{"formula": "IrPdSi2", "sg": "Pmn21", "xc": "r²SCAN", "density of states within about 0.4 eV of the Fermi energy [states/eV per atom]": 0.173}
{"formula": "2H-SiC", "sg": "P63mc", "case": "(10-10) surface plane, H-passivated thin film, t = 5.3 Å", "xc": "PBEsol", "surface energy γ relative to the bulk crystal and gas-phase H2 [J m⁻²]": 0.009}
{"formula": "AlAs", "sg": "I-4m2", "case": "neutral Al vacancy, under -1% of biaxial strain in the (001) plane, 32-atom cell, Al-rich", "xc": "MACE-MPA-0 (machine-learned potential)", "ΔE_f [eV]": 3.29}
{"formula": "monoclinic tantalum titanium carbide (Ta2TiC3)", "sg": "C2/m", "xc": "PET-OMat-S (machine-learned potential)", "formation energy [eV atom⁻¹]": -0.77}
{"formula": "WC-type NbN", "xc": "r²SCAN", "density of states within about 0.4 eV of the Fermi energy [states/eV per atom]": 0.100}
{"formula": "orthorhombic tantalum oxide (Ta2O5)", "sg": "Pmmn", "case": "(0 1 0) surface plane, 6.6 Å thin film", "xc": "HSE06@PBE", "calculated minimum vertical band gap [eV]": 4.735, "experimental value": "bulk Ta2O5 (Amm2): band gap = 4.0 eV (powder, diffuse reflectance)"}
{"formula": "trigonal indium gallium antimonide (In2GaSb3)", "sg": "P3m1", "case": "neutral Sb monovacancy (next to 4 In), simulation box of 24 atoms", "xc": "PBEsol", "remark": "doubtful", "density of states within about 0.4 eV of the Fermi energy [states/eV per atom]": 0.182}
{"formula": "tetragonal ordered Al0.5Ga0.5F3", "sg": "P4/mmm", "case": "neutral Al on the Ga site, simulation box of 32 atoms", "xc": "PBE", "calculated width of the largest electronic gap close to E_F [eV]": 5.348, "calculated energy of the lowest unoccupied state relative to the highest occupied state [eV]": 5.348}
{"formula": "orthorhombic ordered Sn0.5Ge0.5O2", "sg": "Pmmm", "xc": "MACE-MPA-0 (machine-learned potential)", "V/N [A^3/atom]": 11.2}
{"formula": "MnZnF2Cl2", "sg": "Cmmm", "case": "(100) surface, 13.6 Å film", "xc": "PET-OMat-S (machine-learned potential)", "E_surf [J m⁻²]": 0.20}
{"formula": "MoSeS", "case": "atomically thin sheet", "xc": "HSE06@PBE", "remark": "doubtful", "valence band maximum below the vacuum level [eV]": 5.81}
{"formula": "indium arsenide (InAs)", "case": "(110) thin film, approximately 9 Å thick, with P on the outermost As sites", "xc": "HSE06@PBE", "valence band maximum below the vacuum level [eV]": 5.45}
{"formula": "orthorhombic ordered Hf0.5Zr0.5O2", "sg": "Cmmm", "case": "(1 0 0) surface plane, 10.4 Å thin film", "xc": "rev-vdW-DF2", "EA [eV]": 4.76}
{"formula": "tin zirconium platinum sulfide (Sn2ZrPtS8)", "case": "atomically thin sheet", "xc": "PBE", "valence band maximum below the vacuum level [eV]": 6.45}
{"formula": "cubic intermetallic Ag3Pb", "sg": "Fm-3m", "xc": "LDA", "V/N [A^3/atom]": 18.8}
{"formula": "trigonal PbGeC2", "sg": "P3m1", "xc": "PBE", "a [Å]": 3.501, "length of lattice vector c [Å]": 5.809, "D_calc [g/cm3]": 8.181, "average nearest-neighbor distance [Å]": 2.067, "mean Ge–neighbor distance (4 nearest neighbors) [Å]": 2.076}
{"formula": "ordered Mg0.5Zn0.5O", "case": "(110) thin film, parent-cubic {100} orientation, with a thickness of about 8 Å", "xc": "GLLB-SC", "calculated bandgap energy [eV]": 3.03}
{"formula": "trigonal ordered ZnSe0.5Te0.5", "sg": "P3m1", "case": "(11-20) surface plane, 8.2 Å thin film", "xc": "LAK", "calculated bandgap energy [eV]": 2.68, "experimental value": "bulk ZnSe0.5Te0.5 (alloy, F-43m): band gap = 2.3 eV"}
{"formula": "trigonal beryllium yttrium niobium silicide (Be2YNbSi2)", "sg": "P-3m1", "case": "neutral Be monovacancy, simulation box of 24 atoms", "xc": "PBE", "density of states within about 0.4 eV of the Fermi energy [states/eV per atom]": 0.284}
{"formula": "trigonal platinum telluride (PtTe2)", "sg": "P-3m1", "case": "(10-10) surface plane, 10.5 Å thin film", "xc": "SevenNet-l3i5 (machine-learned potential)", "E_surf [J m⁻²]": 0.38}
{"formula": "ε-TiO", "case": "(10-10) surface plane, 7.3 Å thin film", "xc": "PBE", "work function [eV]": 3.52, "experimental value": "TiO (phase not stated): work function = 4.7 eV (photoemission spectroscopy)"}
{"formula": "BaSrTiVO6", "sg": "Pmmm", "xc": "WC", "formation energy [eV atom⁻¹]": -3.19}
{"formula": "rhombohedral ordered PbS0.5Se0.5", "sg": "R-3m", "case": "(11-20) surface plane, 6.4 Å thin film", "xc": "revPBE", "remark": "doubtful: it includes the strain energy of another functional's geometry", "E_surf [J m⁻²]": 0.45}
{"formula": "monoclinic indium bromide (InBr3)", "sg": "C2/m", "xc": "r²SCAN+D3(BJ)", "mean spacing of neighbouring layers [Å]": 6.348}